Computed values

calcium ferrite-type CaAl2O4 in No. 62
functional: HSE06
lattice thermal conductivity along a at 300 K by the Boltzmann equation in HSE06: 10.07 W/(m K)
lattice thermal conductivity along b at 300 K by the Boltzmann equation in HSE06: 21.48 W/(m K)
lattice thermal conductivity along c at 300 K by the Boltzmann equation in HSE06: 9.26 W/(m K)
free path beyond which half of the heat is carried at 300 K by the Boltzmann equation in HSE06: 20.2 nm
mean lattice thermal conductivity with one isotope of each element at 300 K by the Boltzmann equation in HSE06: 13.75 W/(m K)
share of the heat-carrying phonons' scattering that is by four-phonon collisions at 300 K by the Boltzmann equation in HSE06: 3.4 %

monoclinic Sr2ScSbO6
functional: HSE06
lattice thermal conductivity along a at 300 K by the Boltzmann equation in HSE06: 3.53 W/(m K)
lattice thermal conductivity along b at 300 K by the Boltzmann equation in HSE06: 3.83 W/(m K)
lattice thermal conductivity along c at 300 K by the Boltzmann equation in HSE06: 3.52 W/(m K)
free path beyond which half of the heat is carried at 300 K by the Boltzmann equation in HSE06: 24.0 nm
mean lattice thermal conductivity with one isotope of each element at 300 K by the Boltzmann equation in HSE06: 3.64 W/(m K)
share of the heat-carrying phonons' scattering that is by four-phonon collisions at 300 K by the Boltzmann equation in HSE06: 12.0 %

orthorhombic yttrium beryllium oxide (Y2BeO4) in No. 62
functional: HSE06
lattice thermal conductivity along a at 300 K by the Boltzmann equation in HSE06: 3.44 W/(m K)
lattice thermal conductivity along b at 300 K by the Boltzmann equation in HSE06: 4.87 W/(m K)
lattice thermal conductivity along c at 300 K by the Boltzmann equation in HSE06: 3.60 W/(m K)
free path beyond which half of the heat is carried at 300 K by the Boltzmann equation in HSE06: 28.0 nm
mean lattice thermal conductivity with one isotope of each element at 300 K by the Boltzmann equation in HSE06: 3.98 W/(m K)
share of the heat-carrying phonons' scattering that is by four-phonon collisions at 300 K by the Boltzmann equation in HSE06: 13.0 %

monoclinic bismuth zinc oxide (Bi4ZnO9) in No. 13
functional: HSE06
lattice thermal conductivity along a at 300 K by the Boltzmann equation in HSE06: 1.56 W/(m K)
lattice thermal conductivity along b at 300 K by the Boltzmann equation in HSE06: 1.29 W/(m K)
lattice thermal conductivity along c at 300 K by the Boltzmann equation in HSE06: 1.76 W/(m K)
free path beyond which half of the heat is carried at 300 K by the Boltzmann equation in HSE06: 9.3 nm
mean lattice thermal conductivity with one isotope of each element at 300 K by the Boltzmann equation in HSE06: 1.53 W/(m K)
share of the heat-carrying phonons' scattering that is by four-phonon collisions at 300 K by the Boltzmann equation in HSE06: 12.7 %

huntite-type NdGa3(BO3)4
functional: HSE06
lattice thermal conductivity along a at 300 K by the Boltzmann equation in HSE06: 4.42 W/(m K)
lattice thermal conductivity along b at 300 K by the Boltzmann equation in HSE06: 4.42 W/(m K)
lattice thermal conductivity along c at 300 K by the Boltzmann equation in HSE06: 5.52 W/(m K)
free path beyond which half of the heat is carried at 300 K by the Boltzmann equation in HSE06: 12.6 nm
mean lattice thermal conductivity with one isotope of each element at 300 K by the Boltzmann equation in HSE06: 4.87 W/(m K)
share of the heat-carrying phonons' scattering that is by four-phonon collisions at 300 K by the Boltzmann equation in HSE06: 16.7 %

orthorhombic yttrium niobium oxide (Y3NbO7) in No. 20
functional: HSE06
lattice thermal conductivity along a at 300 K by the Boltzmann equation in HSE06: 2.31 W/(m K)
lattice thermal conductivity along b at 300 K by the Boltzmann equation in HSE06: 2.43 W/(m K)
lattice thermal conductivity along c at 300 K by the Boltzmann equation in HSE06: 3.07 W/(m K)
free path beyond which half of the heat is carried at 300 K by the Boltzmann equation in HSE06: 18.1 nm
mean lattice thermal conductivity with one isotope of each element at 300 K by the Boltzmann equation in HSE06: 2.60 W/(m K)
share of the heat-carrying phonons' scattering that is by four-phonon collisions at 300 K by the Boltzmann equation in HSE06: 17.6 %

rhombohedral Mg2InSbO6 in No. 146
functional: HSE06
lattice thermal conductivity along a at 300 K by the Boltzmann equation in HSE06: 10.31 W/(m K)
lattice thermal conductivity along b at 300 K by the Boltzmann equation in HSE06: 10.31 W/(m K)
lattice thermal conductivity along c at 300 K by the Boltzmann equation in HSE06: 11.29 W/(m K)
free path beyond which half of the heat is carried at 300 K by the Boltzmann equation in HSE06: 73.3 nm
mean lattice thermal conductivity with one isotope of each element at 300 K by the Boltzmann equation in HSE06: 10.69 W/(m K)
share of the heat-carrying phonons' scattering that is by four-phonon collisions at 300 K by the Boltzmann equation in HSE06: 3.5 %

Y2GaTe in Cmcm
functional: HSE06
remark: without scattering by electrons; metallic, and in good metals electrons carry most of the heat; the lattice part leaves out scattering by electrons, so may be too high
lattice thermal conductivity along a at 300 K by the Boltzmann equation in HSE06: 10.68 W/(m K)
lattice thermal conductivity along b at 300 K by the Boltzmann equation in HSE06: 3.74 W/(m K)
lattice thermal conductivity along c at 300 K by the Boltzmann equation in HSE06: 10.82 W/(m K)
mean lattice thermal conductivity with one isotope of each element at 300 K by the Boltzmann equation in HSE06: 8.59 W/(m K)
lattice thermal conductivity in its best direction at 300 K by the Boltzmann equation in HSE06: 10.82 W/(m K)

tetragonal potassium mercury selenide (K2HgSe2) in No. 139
functional: HSE06
lattice thermal conductivity along a at 300 K by the Boltzmann equation in HSE06: 1.30 W/(m K)
lattice thermal conductivity along b at 300 K by the Boltzmann equation in HSE06: 1.30 W/(m K)
lattice thermal conductivity along c at 300 K by the Boltzmann equation in HSE06: 1.10 W/(m K)
free path beyond which half of the heat is carried at 300 K by the Boltzmann equation in HSE06: 13.6 nm
mean lattice thermal conductivity with one isotope of each element at 300 K by the Boltzmann equation in HSE06: 1.24 W/(m K)
share of the heat-carrying phonons' scattering that is by four-phonon collisions at 300 K by the Boltzmann equation in HSE06: 29.2 %

sinhalite (MgAlO(BO3))
functional: HSE06
lattice thermal conductivity along a at 300 K by the Boltzmann equation in HSE06: 8.27 W/(m K)
lattice thermal conductivity along b at 300 K by the Boltzmann equation in HSE06: 14.48 W/(m K)
lattice thermal conductivity along c at 300 K by the Boltzmann equation in HSE06: 9.37 W/(m K)
free path beyond which half of the heat is carried at 300 K by the Boltzmann equation in HSE06: 24.7 nm
mean lattice thermal conductivity with one isotope of each element at 300 K by the Boltzmann equation in HSE06: 10.88 W/(m K)
share of the heat-carrying phonons' scattering that is by four-phonon collisions at 300 K by the Boltzmann equation in HSE06: 6.2 %

Cd5Te4S in R3m
functional: HSE06
lattice thermal conductivity along a at 300 K by the Boltzmann equation in HSE06: 4.03 W/(m K)
lattice thermal conductivity along b at 300 K by the Boltzmann equation in HSE06: 4.03 W/(m K)
lattice thermal conductivity along c at 300 K by the Boltzmann equation in HSE06: 3.99 W/(m K)
free path beyond which half of the heat is carried at 300 K by the Boltzmann equation in HSE06: 176.2 nm
mean lattice thermal conductivity with one isotope of each element at 300 K by the Boltzmann equation in HSE06: 4.06 W/(m K)
share of the heat-carrying phonons' scattering that is by four-phonon collisions at 300 K by the Boltzmann equation in HSE06: 23.9 %

monoclinic La2O2(SO4) in No. 15
functional: HSE06
lattice thermal conductivity along a at 300 K by the Boltzmann equation in HSE06: 2.13 W/(m K)
lattice thermal conductivity along b at 300 K by the Boltzmann equation in HSE06: 3.74 W/(m K)
lattice thermal conductivity along c at 300 K by the Boltzmann equation in HSE06: 3.65 W/(m K)
free path beyond which half of the heat is carried at 300 K by the Boltzmann equation in HSE06: 11.4 nm
mean lattice thermal conductivity with one isotope of each element at 300 K by the Boltzmann equation in HSE06: 3.12 W/(m K)
share of the heat-carrying phonons' scattering that is by four-phonon collisions at 300 K by the Boltzmann equation in HSE06: 12.8 %

CuMn2(PO4)2 in P-1
functional: HSE06
remark: without scattering by spins
lattice thermal conductivity along a at 300 K by the Boltzmann equation in HSE06: 8.13 W/(m K)
lattice thermal conductivity along b at 300 K by the Boltzmann equation in HSE06: 6.97 W/(m K)
lattice thermal conductivity along c at 300 K by the Boltzmann equation in HSE06: 5.76 W/(m K)
mean lattice thermal conductivity with one isotope of each element at 300 K by the Boltzmann equation in HSE06: 6.79 W/(m K)
lattice thermal conductivity in its best direction at 300 K by the Boltzmann equation in HSE06: 8.31 W/(m K)

monoclinic AlNbO4 in C2/m
functional: HSE06
lattice thermal conductivity along a at 300 K by the Boltzmann equation in HSE06: 15.08 W/(m K)
lattice thermal conductivity along b at 300 K by the Boltzmann equation in HSE06: 21.73 W/(m K)
lattice thermal conductivity along c at 300 K by the Boltzmann equation in HSE06: 15.25 W/(m K)
free path beyond which half of the heat is carried at 300 K by the Boltzmann equation in HSE06: 75.1 nm
mean lattice thermal conductivity with one isotope of each element at 300 K by the Boltzmann equation in HSE06: 17.39 W/(m K)
share of the heat-carrying phonons' scattering that is by four-phonon collisions at 300 K by the Boltzmann equation in HSE06: 3.2 %
experiment: thermal conductivity = 2 W/(m K) (polycrystal, 90.6% dense, 298 K, laser flash with DSC heat capacity)

trigonal CoAs2O6 in No. 162
functional: HSE06
remark: without scattering by spins
lattice thermal conductivity along a at 300 K by the Boltzmann equation in HSE06: 23.31 W/(m K)
lattice thermal conductivity along b at 300 K by the Boltzmann equation in HSE06: 23.31 W/(m K)
lattice thermal conductivity along c at 300 K by the Boltzmann equation in HSE06: 10.70 W/(m K)
mean lattice thermal conductivity with one isotope of each element at 300 K by the Boltzmann equation in HSE06: 19.13 W/(m K)
lattice thermal conductivity in its best direction at 300 K by the Boltzmann equation in HSE06: 23.31 W/(m K)

monoclinic Ho2MgGeO6 in No. 14
functional: HSE06
lattice thermal conductivity along a at 300 K by the Boltzmann equation in HSE06: 6.96 W/(m K)
lattice thermal conductivity along b at 300 K by the Boltzmann equation in HSE06: 6.69 W/(m K)
lattice thermal conductivity along c at 300 K by the Boltzmann equation in HSE06: 6.69 W/(m K)
free path beyond which half of the heat is carried at 300 K by the Boltzmann equation in HSE06: 85.5 nm
mean lattice thermal conductivity with one isotope of each element at 300 K by the Boltzmann equation in HSE06: 6.80 W/(m K)
share of the heat-carrying phonons' scattering that is by four-phonon collisions at 300 K by the Boltzmann equation in HSE06: 7.4 %